Simulation summary

Formula, Space group, System, lab value, Functional, Remark, Result
monoclinic BiSnS, C2/m, at 3 GPa, -, rev-vdW-DF2, -, density of states within about 0.2 eV of the Fermi level 0.237 states/eV per atom
NiCo6Ge, P-6m2, -0.75% biaxial strain in the (0001) plane, -, vdW-DF2, -, magnetic moment 1.16 μB/atom
Ta4SeS11, Pm, +1% biaxial strain in the (010) plane, -, r²SCAN+D3(BJ), -, lattice constant a 9.563 Å; lattice constant b 3.386 Å; lattice constant c 9.920 Å; density 6.245 g/cm³; mean distance to the nearest neighbour 2.475 Å; shortest distance from Se to its first shell of neighbours 2.476 Å
monoclinic WVTiTaS8, P2/m, -, -, PBEsol+DMFT, -, largest lasting moment of a d shell in the paramagnet 1.363 μB; largest instantaneous moment of a d shell 2.157 μB; mass enhancement of the quasiparticles 1.907
Ta3Nb2CrC6, P3m1, -, -, PBEsol, -, volume 10.6 Å³/atom
tetragonal CoScC, P42/mmc, spins alternating (110) planes, -, PBEsol, -, density 5.104 g/cm³; mean distance to the nearest neighbour 1.952 Å
SrZnGe2O6, R-3, -, -, mTASK, doubtful, hole mass (harmonic mean over directions) 2.303 m_e
triclinic C4H5Br3O3, P-1, at 6 GPa, -, r²SCAN+D3(BJ), doubtful, hole mass (harmonic mean over directions) 2.121 m_e
rhombohedral NpB2Si, R-3m, -, -, r2SCAN, -, magnetic moment 0.87 μB/atom
rutile MoO2, P42/mnm, +0.75% biaxial strain in the (110) plane, unstrained MoO2 (P42/mnm): volume = 11.02 Å³/atom (diffraction), PBEsol, -, volume 11.4 Å³/atom
PtNi, P213, -, -, EAM (force field), doubtful: the cell is unstable against strain in DFT, shear modulus (Hill average) 12.92 GPa; Young's modulus (Hill average) 38.01 GPa; elastic constant C11 232.7 GPa; elastic constant C12 216.4 GPa; elastic constant C44 17.58 GPa; Poisson's ratio (Hill average) 0.471
monoclinic MoPb3O6, C2/m, -3% biaxial strain in the (001) plane, -, EV93, -, hole mass (harmonic mean over directions) 0.621 m_e; median energy of the optical transitions 4.598 eV